[PET-OMat-S (machine-learned potential)] Ru₄GeSi₃ (space group R3): ΔHf = -0.5 eV/atom
[GGA-PBE] LiTaO₃ (space group Cmcm): calculated band gap = 3.7 eV; vs measured: LiTaO3 (R3c): band gap 4.8 eV
[PBE+D3(BJ)] Al2SeS (space group P-6m2), -3.6% biaxial strain in the (0001) plane, other dimensions held (remark: without LO-TO splitting): highest-frequency Γ mode without LO–TO splitting = 510 cm⁻¹
[SevenNet-l3i5 (machine-learned potential)] ScTaGa₂As₂ (space group F222): ΔHf = -0.4 eV/atom
[rev-vdW-DF2] TiTaSiGe (space group Pmmm), +1% biaxial strain in the (001) plane: volume per atom = 16 Å^3/atom
[rigid-ion Morse (force field)] BaSrTi₂O₆ (space group Pmm2), +1.6% uniaxial strain along [001] (remark: doubtful): volume per atom = 13 Å^3/atom
[GGA-PBE] Sr₂MnVO₆ (space group P4/mmm): magnetic moment per atom = 0.3 Bohr magnetons per atom
[MACE-MPA-0 (machine-learned potential)] CaCdPb (space group P-62m), +2% uniaxial strain along [1-100]: energy relative to the unstrained structure = 1.138 meV/atom, uniaxial normal stress (compression negative) = 0.637 GPa
[rSCAN] Mn3AlC (space group Pm-3m), spins alternating (111) planes (remark: doubtful: it includes the strain energy of another functional's geometry): E − EFM (FM-initialized reference) = -0.30 meV per Mn atom
[PET-OMat-S (machine-learned potential)] Sr₂HfTiO₆ (space group I4/m), +1.2% biaxial strain in the (001) plane: volume per atom = 13 Å^3/atom
[r²SCAN] Be₃InPBi₂ (space group P-6m2): volume per atom = 22 Å^3/atom
[PET-OMAD-S (machine-learned potential)] CsCdBr₃ (space group P6₃/mmc), -1% uniaxial strain along [11-20]: volume per atom = 33 Å^3/atom; vs measured: unstrained CsCdBr3 (P63mc): volume 34.87 Å³/atom (293 K, diffraction)
[GW (G₀W₀@PBE)] rock-salt KF, at 12 GPa: calculated smallest direct gap = 10.95 eV; vs measured: KF (Fm-3m) at ambient pressure: optical gap 9.8 eV (lowest absorption peak)
[GW (G₀W₀@PBE)] tetragonal ZrO₂, +3% uniaxial strain along [110]: calculated band gap = 5.2 eV; vs measured: unstrained ZrO2 (tetragonal, P42/nmc): band gap 5.8 eV
[GGA-PBEsol] SnCSi₆ (space group R3m) (remark: without LO-TO splitting): highest-frequency Γ mode without LO–TO splitting = 568 cm⁻¹
[GGA-PBE] HgZnSeTe (space group R3m) (remark: doubtful): modulus of rigidity (Hill average) = 17.43 GPa, E_VRH = 46.05 GPa, C11 = 69.14 GPa, C12 = 30.84 GPa, C13 = 26.59 GPa, C33 = 78.79 GPa
[GGA-PBEsol] Si₂CGe (space group R3m): electronic DOS in a window of about ±0.2 eV centered on the Fermi energy = 0.193 states/eV per atom
[GGA-PBE] PdAuSn₈ (space group C222), +2% biaxial strain in the (001) plane, other dimensions held: average nearest-neighbor distance = 2.862 Å, shortest center-to-vertex distance in the Sn coordination polyhedron = 2.852 Å, maximum first-shell Sn–neighbour separation r_max = 3.168 Å
[GGA-PBEsol] PtCu₃ (space group R-3m) (remark: doubtful): c lattice constant = 24.99 Å
[PET-OMat-S+D3(BJ) (machine-learned potential)] CdHgZnTe3 (space group P3m1): bulk elastic modulus = 41 GPa
[EAM (force field)] FeNi₇ (space group Cmmm), +2.4% uniaxial strain along [001]: volume per atom = 11 Å^3/atom
[GGA-PBEsol] MnNi₂P (space group Fm-3m) (remark: without LO-TO splitting): highest-frequency Γ mode without LO–TO splitting = 254 cm⁻¹
[vdW-DF-cx] IrRh (space group P4/mmm) (remark: without LO-TO splitting): highest-frequency Γ mode without LO–TO splitting = 221 cm⁻¹
[r²SCAN] Hf (space group Ibam): electronic DOS in a window of about ±0.2 eV centered on the Fermi energy = 0.821 states/eV per atom, ΔE vs. HCP = 37.05 meV/atom
[SevenNet-l3i5 (machine-learned potential)] SnSiC₂ (space group P6₃mc): modulus of rigidity (Hill average) = 90.72 GPa, E_VRH = 227.6 GPa, C11 = 278.6 GPa, C12 = 113.3 GPa, C13 = 65.05 GPa, C33 = 345.8 GPa
[HSE] Cs₂CdPbBr₆ (space group Fm-3m), -1% biaxial strain in the (001) plane: calculated smallest direct gap = 3.507 eV
[GGA-PBE] SbPbBiO6 (space group P312): lowest optical phonon frequency at Γ (imaginary shown as negative) = 68.65 cm⁻¹
[MACE-MPA-0+D3(BJ) (machine-learned potential)] α-MgCl₂ (space group R-3m), +2.4% biaxial strain in the (0001) plane (remark: without LO-TO splitting): highest-frequency Γ mode without LO–TO splitting = 306 cm⁻¹
[EAM (force field)] CoNi₂Cu₄ (space group Imm2): lowest optical phonon frequency at Γ (imaginary shown as negative) = 72.53 cm⁻¹
[GGA-PBE] CdSn₂O₃ (space group P2₁/m): calculated band gap = 0.4 eV
[GGA-PBEsol] Hf₂WMoN₄ (space group C2/m), +1.2% uniaxial strain along [010]: calculated band gap = 0.0 eV
[GGA-PBEsol] inverse spinel MgGa₂O₄ (space group Imma), -1.6% uniaxial strain along [010]: calculated band gap = 2.7 eV